{"formula": "tetragonal yttrium orthotantalate", "sg": "P-4m2, No. 115", "experimental value": "YTaO4 (phase not stated): optical gap = 5.0 eV (luminescence excitation spectrum)", "xc": "HSE06@PBE", "computed band gap [eV]": 4.39}
{"formula": "LiSbOS", "sg": "R3m", "xc": "HSE06@PBE", "computed smallest direct gap [eV]": 2.759}
{"formula": "orthorhombic LaMn4C", "sg": "Amm2, No. 38", "xc": "PBE", "lattice constant a [Å]": 6.915, "lattice constant b [Å]": 9.052, "lattice constant c [Å]": 5.383}
{"formula": "monoclinic NbMo2Se4", "sg": "C2/m, No. 12", "case": "+3% strain along the [001] axis, no transverse cell relaxation", "xc": "PBEsol", "computed band gap [eV]": 0.00}
{"formula": "WN2", "sg": "Fd-3m", "case": "+4.5% uniaxial strain along [001], other dimensions held", "xc": "GW (G₀W₀@PBE)", "computed band gap [eV]": 0.66}
{"formula": "trigonal silicon(IV) selenide", "sg": "P3_121, No. 152", "xc": "PBEsol", "lowest optical phonon at the zone centre (negative if imaginary) [cm⁻¹]": 32.40}
{"formula": "alpha-titanium", "sg": "P6_3/mmc, No. 194", "case": "uniaxial strain ∥ [1-100]: +1%", "xc": "MEAM (force field)", "remark": "without LO-TO splitting", "highest zone-center phonon [cm-1]": 256}
{"formula": "Na2InScF6", "sg": "Fm-3m", "xc": "r²SCAN", "electron effective mass [m_e]": 0.80}
{"formula": "orthorhombic SnSiO4", "sg": "Cmmm, No. 65", "case": "-0.5% (010) biaxial strain", "xc": "rigid-ion Morse (force field)", "remark": "without LO-TO splitting", "highest zone-center phonon [cm-1]": 949}
{"formula": "trigonal In4TeSeS2", "sg": "P3m1, No. 156", "xc": "PBE+D3(BJ)", "shear modulus (Hill average) [GPa]": 14.87, "Young's modulus (Hill average) [GPa]": 37.90, "elastic constant C11 [GPa]": 62.82, "elastic constant C12 [GPa]": 20.66, "elastic constant C13 [GPa]": 14.44}
{"formula": "orthorhombic HfTi3O8", "sg": "Pmmm, No. 47", "xc": "vdW-DF-C09", "hole mass (harmonic mean over directions) [m_e]": 2.212}
{"formula": "hexagonal KMo2AgC2", "sg": "P-6m2, No. 187", "case": "uniaxial strain ∥ [0001]: -0.75%", "xc": "SevenNet-l3i5 (machine-learned potential)", "volume [Å³/atom]": 16.1}
{"formula": "hexagonal Mn6IrPd", "sg": "P-6m2, No. 187", "xc": "PBEsol", "density of states within about 0.2 eV of the Fermi level [states/eV per atom]": 0.726}
{"formula": "tetragonal HfTiNiSi2", "sg": "I-4m2, No. 119", "xc": "SevenNet-l3i5 (machine-learned potential)", "volume [Å³/atom]": 15.1}
{"formula": "hexagonal Al2InGaO6", "sg": "P-6m2, No. 187", "xc": "PBE", "remark": "doubtful", "hole mass (harmonic mean over directions) [m_e]": 1.876}
{"formula": "rhombohedral InGaN2", "sg": "R3m, No. 160", "case": "-3.6% (0001) biaxial strain, out-of-plane dimension fixed", "xc": "PET-MAD-S 1.6 (machine-learned potential)", "energy relative to the unstrained cell [meV/atom]": 44.24, "mean in-plane stress, positive in tension [GPa]": -15.82}
{"formula": "R8 germanium", "case": "+2% (0001) biaxial strain", "xc": "PBE", "energy relative to the unstrained cell [meV/atom]": 6.830, "mean in-plane stress, positive in tension [GPa]": 2.414}
{"formula": "rhombohedral Sc2InAlO6", "sg": "R3, No. 146", "xc": "PBE", "formation energy [eV/atom]": -2.85}
{"formula": "WSSe", "case": "sheet", "xc": "r²SCAN", "ionization potential [eV]": 5.55}
{"formula": "rhombohedral TlNaF2", "sg": "R-3m, No. 166", "xc": "PBE0@PBE", "computed band gap [eV]": 3.99}
{"formula": "Ag3In4", "sg": "I4/mmm", "case": "+3% biaxial strain in the (001) plane, other dimensions held", "xc": "PET-OMat-S (machine-learned potential)", "energy relative to the unstrained cell [meV/atom]": 8.799, "mean in-plane stress, positive in tension [GPa]": 1.883}
{"formula": "zinc-blende InAs", "sg": "F-43m", "experimental value": "highest zone-centre phonon = 218.7 cm⁻¹ (zinc blende, 300 K, micro-Raman backscattering)", "xc": "PET-OMat-S+D3(BJ) (machine-learned potential)", "remark": "without LO-TO splitting", "highest zone-center phonon [cm-1]": 209}
{"formula": "monoclinic TaNbNi2Al4", "sg": "Cm, No. 8", "case": "+1.5% (001) biaxial strain", "xc": "PBEsol", "lattice constant a [Å]": 9.061, "lattice constant b [Å]": 3.821, "lattice constant c [Å]": 7.433, "density [g/cm³]": 7.122, "mean distance to the nearest neighbour [Å]": 2.636, "shortest distance from Ni to its first shell of neighbours [Å]": 2.604}
{"formula": "hexagonal V3Sb2Se3", "sg": "P-62m, No. 189", "case": "in the V3As2Se3 lattice", "xc": "LDA", "magnetic moment [μB/atom]": 0.38}
{"formula": "trigonal HfReS3Se", "sg": "P3m1, No. 156", "case": "[1-100]–[0001] shear strain: +1.5%", "xc": "PBE+D3(BJ)", "mean distance to the nearest neighbour [Å]": 2.484, "shortest distance from Hf to its first shell of neighbours [Å]": 2.504, "longest distance from Hf to its first shell of neighbours [Å]": 2.648}
{"formula": "trigonal SiGe", "sg": "P3m1, No. 156", "experimental value": "Si0.5Ge0.5 (diamond-type random alloy, Fd-3m): highest zone-centre phonon = 490 cm⁻¹ (film, 300 K, Raman scattering)", "xc": "GFN1-xTB (tight binding)", "remark": "without LO-TO splitting", "highest zone-center phonon [cm-1]": 437}
{"formula": "MgGeO3", "sg": "R32", "case": "-0.8% biaxial strain in the (11-20) plane", "experimental value": "unstrained MgGeO3 (Pbca): optical gap = 5.68 eV (polycrystal, 295 K, diffuse reflectance)", "xc": "PBE+D3", "computed smallest direct gap [eV]": 3.168}
{"formula": "AuBiCl4", "sg": "Cmmm", "xc": "SevenNet-0 (machine-learned potential)", "remark": "doubtful: it includes the strain energy of another functional's geometry", "formation energy [eV/atom]": -0.70}
{"formula": "AuSn8Sb", "sg": "C222", "case": "+0.75% biaxial strain in the (010) plane", "xc": "SevenNet-l3i5 (machine-learned potential)", "volume [Å³/atom]": 28.2}
{"formula": "monoclinic Pb3HfTi2O9", "sg": "Pm, No. 6", "xc": "r²SCAN", "remark": "doubtful", "hole mass (harmonic mean over directions) [m_e]": 0.527}
{"formula": "monoclinic Ga5SbP4As2", "sg": "Cm, No. 8", "case": "in the Ga5AlP4As2 lattice", "xc": "PBEsol", "density of states within about 0.4 eV of the Fermi level [states/eV per atom]": 0.200}
{"formula": "cubic CsTlBr3", "sg": "Pm-3m, No. 221", "case": "uniaxial strain ∥ [110]: +3%", "xc": "PBE+D4", "density of states within about 0.2 eV of the Fermi level [states/eV per atom]": 0.234, "energy relative to the unstrained cell [meV/atom]": 1.881, "uniaxial stress, positive in tension [GPa]": 0.518}